First-principles data

- ordered SnS0.2Te0.8 [I4/mmm]: DFT-PBE formation energy -0.28 eV per atom
- RuNi3CuAl5 [P4mm], +2.4% [100]/[001] shear strain: MACE-MPA-0 (machine-learned potential) energy relative to the unstrained cell 2.319 meV/atom, shear stress 2.458 GPa
- tetragonal PbTiO3 [P4mm], -1.2% equibiaxial strain in (001): TPSS theoretical smallest direct gap 2.122 eV
- AlBN2 [P-6m2], under an applied pressure of 8 GPa: PBE+D3(BJ) volume 10.3 Å³ per atom
- YAlN2 [Cm], keeping the InAlN2 lattice: DFT-PBE mean distance to the nearest neighbour 1.971 Å, mean distance from the Y site to its 4 nearest neighbours 2.209 Å
- VNbO4 [Pmma], spins ferromagnetic: r2SCAN+rVV10 (remark: doubtful: it includes the strain energy of another functional's geometry) formation energy -2.71 eV per atom
- CuAu-ordered In0.5Ga0.5Sb [P-4m2]: DFT-PBE density 5.342 g/cm³, mean distance to the nearest neighbour 2.755 Å, lattice constant a 4.546 Å, lattice constant c 6.437 Å, mean distance from the Sb site to its 4 nearest neighbours 2.787 Å
- tetragonal BaTiO3, -2.4% equibiaxial strain in (001): RPBE volume 14.3 Å³ per atom [experiment: unstrained BaTiO3 (P4mm): volume = 12.85 Å³/atom (diffraction)]
- Mg2GeSiO6 [R3]: DFT (r2SCAN) theoretical band gap 5.39 eV
- InGa3Al2N6 [Cm], +2% uniaxial strain along [100]: MACE-MPA-0 (machine-learned potential) volume 12.1 Å³ per atom
- HfSi3C3Sn [Cm]: rSCAN (remark: doubtful: it includes the strain energy of another functional's geometry) formation energy 0.18 eV per atom
- cubic Mg2Sn, +1.5% [001]/[110] shear strain: revPBE theoretical band gap 0.00 eV [experiment: unstrained Mg2Sn (antifluorite, Fm-3m): band gap = 0.21 eV (298 K)]
- TiHfSe2Te2 [Pm]: PBE+D3(BJ) mean distance from the Hf site to its 6 nearest neighbours 2.747 Å
- BaSrHf2O6 [P4/mmm], P4/mmm ordering, 33% unlike pairs: DFT-PBEsol volume 14.0 Å³ per atom
- ordered InSe0.75S0.25 [Cm], -3% equibiaxial strain in (100): PET-MAD-S 1.6+D3(BJ) (machine-learned potential) energy relative to the unstrained cell 14.83 meV/atom, mean in-plane stress, positive in tension -3.020 GPa
- LiAuF6 [R-3], -0.8% equibiaxial strain in (0001): DFT (r2SCAN) lowest optical phonon at the zone centre (negative if imaginary) 127.9 cm⁻¹